| crystal | symmetry | method | volume at 300 K with vibrations by r2SCAN [Å³ per atom] | observed |
|---|---|---|---|---|
| Ba4O12Sc3Tc | Im-3m, #229 | r²SCAN, at 300 K with vibrations | 14.18 | - |
| Ca2Hf7O16 | R-3 | r²SCAN, at 300 K with vibrations | 12.31 | volume = 12.21 Å³/atom (diffraction) |
| B1 niobium carbide | - | r²SCAN, at 300 K with vibrations | 11.36 | volume = 11.16 Å³/atom (diffraction) |
| Ni2SbZr | P63/mmc, #194 | r²SCAN, at 300 K with vibrations | 15.99 | - |
| BaCa7O32W8 | P-4, #81 | r²SCAN, at 300 K with vibrations | 13.66 | - |
| Al3Be2Cu5Y2 | C2/m, #12 | r²SCAN, at 300 K with vibrations | 15.02 | - |
| antipolar orthorhombic hafnium oxide | - | r²SCAN, at 300 K with vibrations | 11.14 | volume = 11.04 Å³/atom (diffraction) |
| Co2Nb2NiSi3Ti | Pnma, #62 | r²SCAN, at 300 K with vibrations | 13.22 | - |
| Ag3AuIn2O24S6 | P-1, #2 | r²SCAN, at 300 K with vibrations | 13.75 | - |
| sodium germanate | Cmc21, #36 | r²SCAN, at 300 K with vibrations | 14.02 | volume = 13.83 Å³/atom (diffraction) |
| Cs2GeSe3 | C2/m, #12 | r²SCAN+rVV10, at 300 K with vibrations | 37.89 | - |
| MoSc2Si2 | P4/mbm, #127 | r²SCAN, at 300 K with vibrations | 17.32 | - |